At the DFT-PBEsol level, HfZrN2 (P4/mmm) (P4/mmm order with 67% unlike pairs) shows an average volume per atom of 11.6 Å³/atom.
At the DFT (LDA) level, CdI2-type FeBr2 (P-3m1) shows an average volume per atom of 22.6 Å³/atom. When it is measured, the volume is 25.63 Å³/atom (293 K, diffraction).
According to DFT-r2SCAN, PdMn (P4/mmm) has a net magnetization of 0.00 μB/atom.
At the DFT-PBEsol level, Mn3CdZn2 (Cmmm) shows a net magnetization of 1.49 μB/atom.
According to DFT-PBE, SnSi2O6 (C2) (-1.5% biaxial strain in the (001) plane) has a direction-averaged hole mass mh (harmonic mean) of 3.089 mₑ.
At the DFT-r2SCAN level, Ga2TeS (Fmmm) shows an average volume per atom of 25.5 Å³/atom.
At the WC level, SiO2 (Ama2) shows a direction-averaged hole mass mh (harmonic mean) of 4.288 mₑ.
According to DFT-PBEsol, GeZnO2 (Pmc21) has an average volume per atom of 15.1 Å³/atom.
At the DFT-PBE level, Li3PS2Se2 (Fmm2) (remark: doubtful: the cell's symmetry or starting geometry may have kept it from a lower structure) shows a theoretical electronic band gap of 1.80 eV.
According to LDA (VWN), α-SnSe (Pnma) (+2.4% biaxial strain in the (100) plane) has a theoretical electronic band gap of 0.63 eV. Experimentally, unstrained SnSe (orthorhombic GeSe-type, Pnma) has a band gap of 0.92 eV.
According to DFT (LDA), TlBiSe2 (R-3m) (remark: without LO-TO splitting) has a highest-frequency Γ mode without LO–TO splitting of 148 1/cm.
At the DFT-PBEsol level, In2GaAlP4 (Pmm2) (remark: without LO-TO splitting) shows a highest-frequency Γ mode without LO–TO splitting of 412 1/cm.
At the DFT-PBE level, GeSiO4 (R-3m) shows an E_f of -2.14 eV atom⁻¹.
At the PBE+D3(BJ) level, Sn4S5Se3 (P3m1) (+2% biaxial strain in the (0001) plane) shows a lattice strain Δd/d0 of the (0001) planes of -1.760 %.
According to DFT-PBEsol, BAlP2 (R3m) has a direction-averaged hole mass mh (harmonic mean) of 0.346 mₑ.
According to DFT-PBEsol, BeZnO2 (C2/m) has a ⟨d⟩ from the Be site to its 6 NNs of 1.917 angstrom.
According to DFT (LDA), MgCo2 (P63/mmc) (spins ferromagnetic) (remark: doubtful) has an electronic DOS in a window of about ±0.4 eV centered on the Fermi energy of 1.154 states/eV per atom.
According to PET-MAD-S 1.6 (machine-learned potential), Ag6GaSn (Pmm2) has an E_f of 0.02 eV atom⁻¹.
At the SevenNet-l3i5 (machine-learned potential) level, Sc3AlO6 (R3) shows a wavenumber of the lowest-lying optical phonon at the Brillouin zone centre (negative if imaginary) of 198.9 1/cm.
At the DFT-PBE level, SnTiMoTe6 (Cm) shows an E_f of -0.30 eV atom⁻¹.
According to DFT-PBEsol, Cd5SeTe4 (I4/mmm) has a single-crystal elastic constant C33 of 97.03 GPa, a single-crystal elastic constant C44 of 18.45 GPa, a Poisson's ratio (Voigt–Reuss–Hill average) of 0.320, an aggregate compressional wave velocity VP of 3.487 km s⁻¹, a polycrystalline shear wave velocity of 1.793 km s⁻¹ and a Debye temperature ΘD from the average sound velocity of 201.5 K.
According to TPSS, MgGeTi2O6 (R3) (remark: doubtful: it includes the strain energy of another functional's geometry) has an E_f of -2.59 eV atom⁻¹.
According to r2SCAN+rVV10, K2NiCl4 (P4/mmm) (remark: doubtful) has a direction-averaged hole mass mh (harmonic mean) of 5.022 mₑ.
At the PET-OMAD-S (machine-learned potential) level, Ge3Si (P-6m2) (+1% uniaxial strain along [0001]) shows a wavenumber of the lowest-lying optical phonon at the Brillouin zone centre (negative if imaginary) of 51.60 1/cm.
According to PBE+D3(BJ), chalcopyrite ZnSnAs2 (I-42d) has a theoretical electronic band gap of 0.00 eV. When it is measured, the band gap is 0.7 eV (polycrystal, thermal gap from Arrhenius slope of high-temperature conductivity).
According to DFT-PBE, ZrNbSi2 (Pmc21) has an electronic DOS in a window of about ±0.2 eV centered on the Fermi energy of 0.457 states/eV per atom.
According to PBE+U, SrNiGeO4 (Pnma) has a unit cell dimension a of 11.86 angstrom, a lattice constant b of 6.666 angstrom and a lattice constant c of 5.055 angstrom.
According to DFT-PBEsol, AuGaBi2 (P3m1) has an electronic DOS in a window of about ±0.2 eV centered on the Fermi energy of 0.496 states/eV per atom.
At the r2SCAN+rVV10 level, SnSiO4 (R-3m) (at 8 GPa) shows an electron band mass of 0.60 mₑ.
At the DFT-PBEsol level, 21R-SiC (+1.6% biaxial strain in the (0001) plane, other dimensions held) shows an electron band mass of 0.43 mₑ. Measurements on unstrained SiC (phase not stated) find an electron mass of 0.6 m_e.
According to DFT (LDA), NbN (P63mc) has a K0 of 255 GPa. In the lab, NbN (hexagonal epsilon-NbN, P63/mmc) shows a bulk modulus of 360 GPa (powder, synchrotron XRD in diamond-anvil cell).
According to GFN1-xTB (tight binding), B4N3P (Cm) (+2.4% shear strain between [010] and [100]) has a direction-averaged hole mass mh (harmonic mean) of 0.545 mₑ, an elastic strain energy of 2.721 meV atom⁻¹ and a shear stress component of 4.887 GPa.